Simulation summary

| Compound | Symmetry | Case | Functional | Remark | Result | experiment |
|---|---|---|---|---|---|---|
| trigonal Li3InAg2At6 | P31m, no. 157 | - | rev-vdW-DF2 | - | calculated smallest direct gap 2.228 eV | - |
| monoclinic Ga2S3 | Cc, no. 9 | - | AK13 | - | mean electronic relative permittivity 4.740; long-wavelength refractive index (mean over directions) 2.177 | Ga2S3 (γ, F-43m): electronic permittivity 5.8 (298 K, infrared reflectivity) |
| CsK2Br3 | Immm | - | rSCAN | doubtful: it includes the strain energy of another functional's geometry | energy relative to the P-3m1 structure 10.31 meV/atom | - |
| MgAgInAl | Cm | - | r2SCAN meta-GGA | - | resistivity at 300 K 9 μΩ cm | - |
| orthorhombic BaLaIr2Ge6 | Amm2, no. 38 | - | DFT-LDA | - | density of states within about 0.2 eV of the Fermi level 0.315 states/eV per atom | - |
| trigonal Mg3Pb3Se5Te | P3m1, no. 156 | at the lattice parameters of Mg3Cd3Se5Te | DFT (PBEsol) | - | lowest optical phonon at the zone centre (negative if imaginary) -32.70 cm⁻¹ | - |
| tetragonal MoAgGa2 | P4/mmm, no. 123 | - | DFT (PBEsol) | - | elastic constant C33 203.0 GPa; elastic constant C44 75.40 GPa; Drude plasma energy (mean over directions) 5.275 eV; Drude plasma energy (in the basal plane) 5.130 eV; Drude plasma energy (along c) 5.553 eV; resistivity times mean free path, ρλ (mean over directions) 10.64 10⁻¹⁶ Ω m² | - |
| tetragonal Zr2PdAs3 | P-4m2, no. 115 | - | PET-MAD-S 1.6 (machine-learned potential) | - | volume 19 Å³ per atom | - |
| trigonal InAl3P3Bi | P3m1, no. 156 | - | r2SCAN meta-GGA | without LO-TO splitting | highest zone-center phonon frequency 439 cm⁻¹ | - |
| Sc2Ti4O11 | C2/m | - | HSE06 hybrid DFT | - | mean distance from the Sc site to its 5 nearest neighbours 2.158 Å | - |
| cubic ordered Ba0.75Sr0.25O | Pm-3m, no. 221 | - | HSE03 | - | volume 20 Å³ per atom | - |
| rhombohedral ordered Cd0.5Hg0.5Te | R3m, no. 160 | - | DFT (PBEsol) | without LO-TO splitting | highest zone-center phonon frequency 143 cm⁻¹ | - |
| SrInAlTe4 | P4/nbm | - | DFT (PBEsol) | doubtful | static dielectric constant 13 | - |
| orthorhombic TaSi2CGe2 | Imm2, no. 44 | - | DFT (PBEsol) | - | elastic Debye temperature 296.9 K | - |
| TiV2Ga3 | Cmmm | +2.4% uniaxial strain along [010], other dimensions held | DFT (PBEsol) | - | density of states within about 0.2 eV of the Fermi level 0.551 states/eV per atom; energy relative to the unstrained cell 4.932 meV/atom; uniaxial stress, positive in tension 4.642 GPa | - |
| rhombohedral BeCd3Te3Se | R3m, no. 160 | - | MS2 | doubtful: it includes the strain energy of another functional's geometry | formation energy -0.4 eV per atom | - |
| chalcopyrite MgSiAs2 | I-42d, no. 122 | (001)-plane biaxial strain: -1.5% | DFT-LDA | - | lowest optical phonon at the zone centre (negative if imaginary) 69.26 cm⁻¹ | - |
| Cs3RbTe2 | P-4m2 | +0.75% biaxial strain in the (001) plane | DFT (PBEsol) | - | volume 55 Å³ per atom | - |
| ZrTi2Te6 | P-31m | - | rev-vdW-DF2 | - | volume 29 Å³ per atom | - |
| WSi3C4 | Amm2 | -4.5% biaxial strain in the (001) plane | HSE12s | - | calculated band gap 0.0 eV | - |
| SrAg5Cd | I-4m2 | on the lattice of SrAg5In | r2SCAN meta-GGA | - | density of states within about 0.2 eV of the Fermi level 0.386 states/eV per atom | - |
| rhombohedral BaCdSe2O6 | R-3, no. 148 | - | rev-vdW-DF2 | - | mean electron effective mass 1.56 electron masses | - |
| tetragonal BaLa2Hg3 | P4/mmm, no. 123 | - | PET-OMAD-S (machine-learned potential) | - | bulk modulus 44 GPa | - |
| Zr4CN2O | P2/m | - | MACE-MPA-0 (machine-learned potential) | - | shear modulus (Hill average) 120.6 GPa; Young's modulus (Hill average) 309.3 GPa; Poisson's ratio (Hill average) 0.282; longitudinal speed of sound in a polycrystal 7.538 km/s; transverse speed of sound in a polycrystal 4.152 km/s; elastic Debye temperature 593.8 K | - |
| C40 CrSi2 | P6222, no. 180 | [0001] axis strained uniaxially by -3.6% | MS1 | - | volume 11 Å³ per atom | unstrained CrSi2 (P6422): volume 12.02 Å³/atom (diffraction) |
| rhombohedral ordered SnP0.5As0.5 | R3m, no. 160 | - | r2SCAN meta-GGA | - | volume 33 Å³ per atom | - |
| cubic CsVF3 | - | - | PBEsol+D3(BJ)-ATM | - | shear modulus (Hill average) 42.50 GPa; Young's modulus (Hill average) 108.6 GPa; largest spin moment on one atom 2.345 μB; Poisson's ratio (Hill average) 0.278; longitudinal speed of sound in a polycrystal 5.040 km/s; transverse speed of sound in a polycrystal 2.796 km/s | - |
| tetragonal ordered NaMg0.5Zn0.5As | P-4m2, no. 115 | - | DFT (PBEsol) | - | volume 22 Å³ per atom | - |
| hexagonal ZrAl2 | P6/mmm, no. 191 | - | rMS-RPBEl | - | volume 18 Å³ per atom | - |
| rhombohedral NaAg2AlF6 | R-3, no. 148 | - | r²SCAN+rVV10 | - | mean electron effective mass 0.51 electron masses | - |
| rhombohedral BaYB2O6 | R-3, no. 148 | - | r2SCAN meta-GGA | - | elastic constant C33 75.51 GPa; elastic constant C44 23.97 GPa; Poisson's ratio (Hill average) 0.343; longitudinal speed of sound in a polycrystal 5.348 km/s; transverse speed of sound in a polycrystal 2.617 km/s; elastic Debye temperature 360.1 K | - |
| rock-salt MgSe | Fm-3m | +5.4% shear strain between [110] and [001] | HSE03 | - | calculated band gap 2.1 eV | unstrained MgSe (zinc blende, F-43m): band gap 4.05 eV (300 K) |